Simulation summary

TaW$_{2}$SnSe$_{8}$ [Pmm2, #25] / PBE+D3(BJ) / cell volume per atom: 21.8 Å³ per atom
wurtzite AlSb [P63mc] / HSE06@PBE / calculated bandgap: 1.51 eV; vs lab value: AlSb (F-43m): band gap = 1.6 eV
CsCl-type HfCo / DFT-PBEsol (remark: doubtful) / spin polarization ratio near the Fermi energy: -9.62 %
Pt2Bi3As [P21] / DFT-PBEsol / volumetric mass density: 12.92 g/cc / mean nearest-neighbor separation: 2.652 Å / unit-cell edge length a: 6.550 Å / lattice constant b: 6.544 Å / c: 6.559 Å / conventional unit-cell parameter β: 92.85 deg
Ga$_{6}$PAs$_{2}$Sb$_{3}$ [Pm, #6], [001] axis strained uniaxially by -1.5% / PET-MAD-S 1.6 (machine-learned potential) / cell volume per atom: 25.0 Å³ per atom
GeSe (germanium monoselenide), atomically thin sheet / DFT-PBEsol / electron affinity: 3.42 eV
pyrargyrite silver thioantimonite, (0001) in-plane biaxial strain of -0.8% / HSE06@PBE / calculated bandgap: 1.18 eV; vs lab value: unstrained Ag3SbS3 (R3c): band gap = 1.91 eV (single crystal, 300 K, optical absorption edge)
RbW$_{2}$O$_{6}$ [Fd$\bar{3}$m, #227], (001) in-plane biaxial strain of -0.8% / PET-OMAD-S (machine-learned potential) / energy relative to the unstrained structure: 1.445 meV per atom / half-trace of the in-plane stress tensor (compression negative): -1.931 GPa
ordered Sc$_{0.375}$In$_{0.25}$Al$_{0.375}$N [Cm, #8], ordering with Cm symmetry, 50% of pairs unlike / DFT-PBEsol / calculated lowest direct bandgap: 1.601 eV
ordered Si$_{0.5}$Ge$_{0.5}$ [Pmma, #51], (001) in-plane biaxial strain of +1% / Tersoff (force field) / cell volume per atom: 21.5 Å³ per atom
Zn$_{3}$S$_{2}$Te [P3m1, #156] / optB88-vdW / shear modulus (VRH average): 25.74 GPa / VRH Young's modulus: 67.96 GPa / elastic stiffness coefficient c$_{11}$: 102.3 GPa / elastic stiffness coefficient c$_{12}$: 42.31 GPa / elastic stiffness coefficient c$_{13}$: 39.84 GPa
LiAuCl$_{2}$ [R$\bar{3}$m, #166] / PBE+D3(BJ) / harmonic average of the effective mass of holes over crystal directions: 0.933 m_e